Calculations on trigonal magnesium hexafluorotitanate (P-31c, #163) with r2SCAN yield a lattice constant a of 4.930 Å, a lattice constant c of 9.137 Å, a density of 3.214 g/cm³ and a mean distance to the nearest neighbour of 1.891 Å. Calculations on AlMo3 (Fm-3m) with PBEsol (remark: without LO-TO splitting) yield a top optical phonon of 331 cm-1. With r2SCAN, we obtain for L12 Fe₃Ga (Pm-3m, #221) (under uniaxial strain of -0.75% in the [111] direction) a net moment of 1.82 μB/atom. Calculations on tetragonal CoPt₃ (P4/mmm, #123) with PBEsol yield a net moment of 0.70 μB/atom. In the lab, Co0.25Pt0.75 (Pm-3m) shows a saturation moment per atom of 0.7 μB. Calculations on rhombohedral Ba₂CoB₂O₆ (R-3m, #166) ((0001) biaxial strain, ε = +3.6%) with SevenNet-0 (machine-learned potential) yield a volume of 13.6 Å³/atom. Calculations on monoclinic Zr₄PdSi₄ (C2/m, #12) with r2SCAN yield a volume of 17.3 Å³/atom. With PBEsol, we obtain for Ti4PbC2Se (P-6m2) a volume of 14.1 Å³/atom. Calculations on hexagonal lithium niobite (P6₃/mmc, #194) (uniaxial [1-100] strain of +3%, laterally clamped) with r2SCAN yield a mean electron mass of 1.21 m_e. Calculations on tetragonal Na₂TlAsO₄ (I-42m, #121) (with the lattice vectors of Na₂TlPO₄) with BLYP yield a hole mass (harmonic mean over directions) of 1.145 m_e. Calculations on monoclinic CmS₂ (P2₁/m, #11) (under uniaxial strain of -1.6% in the [001] direction) with PBEsol yield a longest distance from Cm to its first shell of neighbours of 2.882 Å and a mean transverse strain of 0.392 %. With PET-OMat-S (machine-learned potential), we obtain for Mg4NiPdGe2 (P-6m2) a shear modulus (Hill average) of 45.34 GPa, a Young's modulus (Hill average) of 113.2 GPa, an elastic constant C11 of 161.3 GPa, an elastic constant C12 of 73.21 GPa, an elastic constant C13 of 31.70 GPa and an elastic constant C33 of 107.7 GPa. Calculations on MoP (P-6m2) with PBEsol+SOC yield a volume of 14.1 Å³/atom. In experiments on it, the volume is 14.35 Å³/atom (diffraction). With r2SCAN, we obtain for trigonal NbMo₃CN₃ (P3m1, #156) ((0001) biaxial strain, ε = +1.6%) a density of states within about 0.2 eV of the Fermi level of 0.331 states/eV per atom, an energy relative to the unstrained cell of 10.26 meV/atom and a mean in-plane stress, positive in tension of 9.873 GPa. Calculations on hexagonal Lu₆PdIn₂ (P-62m, #189) with r2SCAN yield a density of states within about 0.2 eV of the Fermi level of 1.073 states/eV per atom. Calculations on Fe7Al (I4/mmm) (+3.6% biaxial strain in the (001) plane, other dimensions held) with r2SCAN yield a net moment of 2.29 μB/atom. With r2SCAN, we obtain for rhombohedral KNaBeGeCl₆ (R3, #146) ((0001) biaxial strain, ε = -1%) an energy relative to the unstrained cell of 0.384 meV/atom and a mean in-plane stress, positive in tension of -0.189 GPa. Calculations on tetragonal In₂B₃N₅ (I-4m2, #119) (at a pressure of 8 GPa) with HSE06 yield a mean electron mass of 0.32 m_e. With PET-OMat-S (machine-learned potential), we obtain for CdHgSSe (I-4m2) a bulk modulus of 47 GPa. With PBEsol, we obtain for rhombohedral Co₄Ag₃ (R-3m, #166) a volume of 13.2 Å³/atom. Calculations on monoclinic HfZr₃S₃Se₅ (Cm, #8) with HSE06+D3(BJ) yield a computed band gap of 1.14 eV. With LDA, we obtain for TlAuSe (Cmcm) (remark: doubtful: the gap is so narrow that the bands may be inverted) a mean electron mass of 0.20 m_e. With HSE06, we obtain for hexagonal CeCuPb (P6₃/mmc, #194) a net moment of 0.35 μB/atom. Calculations on monoclinic Pd₄AuCuSn₄ (Pm, #6) (under uniaxial strain of +2.4% in the [010] direction) with r2SCAN yield a volume of 19.1 Å³/atom. With AM05, we obtain for tetragonal V₂CoNiSi₂ (P-4m2, #115) ((001) biaxial strain, ε = -0.5%) (remark: doubtful) a net moment of 0.00 μB/atom.